Task: estimate the MACE-MPA-0 (machine-learned potential) result for GaSbO4 (F-43m) (remark: without LO-TO splitting).
Answer: highest-frequency Γ mode without LO–TO splitting 928 1/cm

Task: estimate the SevenNet-l3i5 (machine-learned potential) result for rhombohedral Y6PO12 (R-3) (remark: without LO-TO splitting).
Answer: highest-frequency Γ mode without LO–TO splitting 653 1/cm

Q: What does DFT-HSE06 give for BaPdAgIn (R3m) (remark: without LO-TO splitting)?
A: The highest-frequency Γ mode without LO–TO splitting is 156 1/cm.

Q: What does DFT-PBEsol give for trigonal Ba3HfSnPbO9 (P3m1) (remark: without LO-TO splitting)?
A: The highest-frequency Γ mode without LO–TO splitting is 765 1/cm.

Q: What does MACE-MPA-0 (machine-learned potential) give for Hf2Mo (Cmcm) (remark: without LO-TO splitting)?
A: The highest-frequency Γ mode without LO–TO splitting is 149 1/cm.

Q: What does BEEF-vdW give for cubic RhRuAl2 (Fm-3m) (on the lattice of RhCoAl2) (remark: without LO-TO splitting)?
A: The highest-frequency Γ mode without LO–TO splitting is 368 1/cm.

Q: What does DFT-r2SCAN give for cubic ordered GaSb0.25As0.75 (P-43m) (remark: without LO-TO splitting)?
A: The highest-frequency Γ mode without LO–TO splitting is 255 1/cm.

Task: estimate the DFT-PBEsol result for cubic titanium monoaluminide (Fd-3m) (remark: without LO-TO splitting).
Answer: highest-frequency Γ mode without LO–TO splitting 298 1/cm

Task: estimate the DFT-r2SCAN result for SnGe3O8 (C2/m) (remark: without LO-TO splitting).
Answer: highest-frequency Γ mode without LO–TO splitting 828 1/cm

Q: What does PET-OMAD-S+D3(BJ) (machine-learned potential) give for trigonal BaSWO6 (P3) (remark: without LO-TO splitting)?
A: The highest-frequency Γ mode without LO–TO splitting is 977 1/cm.

Q: What does MACE-MPA-0 (machine-learned potential) give for hexagonal ScIr2Al3 (P6/mmm) (remark: without LO-TO splitting)?
A: The highest-frequency Γ mode without LO–TO splitting is 415 1/cm.

Task: estimate the EAM (force field) result for tetragonal TaPd (P4/mmm) (remark: doubtful: it relaxed to a cell whose proportions differ from the given one's by over 8%; without LO-TO splitting).
Answer: highest-frequency Γ mode without LO–TO splitting 160 1/cm

Task: estimate the DFT-PBEsol result for rhombohedral Ba2IrCu (R3m) (remark: without LO-TO splitting).
Answer: highest-frequency Γ mode without LO–TO splitting 195 1/cm

Q: What does HSEsol give for rhombohedral ZrV2C2 (R-3m) (remark: without LO-TO splitting)?
A: The highest-frequency Γ mode without LO–TO splitting is 656 1/cm.

Task: estimate the DFT-r2SCAN result for cubic K2TiTeO6 (Fm-3m) (on the lattice of K2HfTeO6) (remark: without LO-TO splitting).
Answer: highest-frequency Γ mode without LO–TO splitting 723 1/cm

Q: What does DFT-PBEsol give for hexagonal dilithium peroxide (+1% biaxial strain in the (11-20) plane) (remark: without LO-TO splitting)?
A: The highest-frequency Γ mode without LO–TO splitting is 820 1/cm.
Measurements on unstrained LiO (P63/mmc) find a highest zone-centre phonon of 790 cm⁻¹ (powder, Raman).

Task: estimate the DFT-r2SCAN result for monoclinic HfSn2O6 (Cm) (remark: without LO-TO splitting).
Answer: highest-frequency Γ mode without LO–TO splitting 766 1/cm

Task: estimate the CHGNet 0.3.0+D3(BJ) (machine-learned potential) result for rhombohedral Sb2S2Se (R-3m) (remark: without LO-TO splitting).
Answer: highest-frequency Γ mode without LO–TO splitting 313 1/cm

Task: estimate the rVV10 result for trigonal Hf2SnS3Te3 (P3m1) (remark: without LO-TO splitting).
Answer: highest-frequency Γ mode without LO–TO splitting 285 1/cm

Q: What does DFT-PBEsol give for rhombohedral Hf3Sb2 (R-3m) (remark: without LO-TO splitting)?
A: The highest-frequency Γ mode without LO–TO splitting is 195 1/cm.

Q: What does SevenNet-l3i5 (machine-learned potential) give for hexagonal SnFe3Ge2 (P6/mmm) (-1.5% uniaxial strain along [11-20]) (remark: without LO-TO splitting)?
A: The highest-frequency Γ mode without LO–TO splitting is 279 1/cm.

Q: What does DFT-PBEsol give for MAX-phase Zr2GaC (remark: without LO-TO splitting)?
A: The highest-frequency Γ mode without LO–TO splitting is 582 1/cm.

Q: What does DFT-PBEsol give for cubic Be4S3O (P-43m) (remark: without LO-TO splitting)?
A: The highest-frequency Γ mode without LO–TO splitting is 703 1/cm.

Q: What does DFT-r2SCAN give for tetragonal NaMgBiO4 (I-4) (at 20 GPa) (remark: without LO-TO splitting)?
A: The highest-frequency Γ mode without LO–TO splitting is 671 1/cm.